First-principles data

Calculations on a (0 1 0)-oriented AlGa2BAs4 surface [No. 8] (9.6 Å thin film) with GGA-PBEsol yield an electron affinity of 4.46 eV. With HISS, we obtain for a (11-20)-oriented VTaNa2Se4 surface [No. 187] (8.6 Å thin film) (remark: doubtful: the cells may be in different spin or electronic states, so their differences needn't come from the stated change) a calculated electronic band gap of 0.48 eV. Calculations on a (0 1 0)-oriented Sc6Sb5Se surface [No. 12] (12.2 Å thin film) with GGA-PBEsol yield a surface energy σ of 1.16 J m-2. Calculations on YbCsCl3 [No. 166] with HISS+SOC yield a calculated largest energy gap near the Fermi level of 3.099 eV and a calculated occupied-unoccupied gap of 3.099 eV. Calculations on PbCuF6 [No. 148] with LDA yield a calculated electronic band gap of 0.00 eV. Calculations on Pb4AsI5 [No. 12] with GGA-PBEsol yield a lowest q = 0 optical phonon frequency ν_opt (minus sign if imaginary) of 22.38 1/cm. With r2SCAN+rVV10, we obtain for tin(II) sulfide [No. 11] a calculated largest energy gap near the Fermi level of 0.399 eV and a calculated occupied-unoccupied gap of 0.399 eV. Experimentally, SnS (alpha-SnS, orthorhombic Pnma) has a band gap of 1.05 eV. Calculations on a (1 1 0)-oriented GaNbHf2 surface [No. 123] (12.1 Å thin film) with GGA-PBEsol yield a surface energy σ of 1.98 J m-2.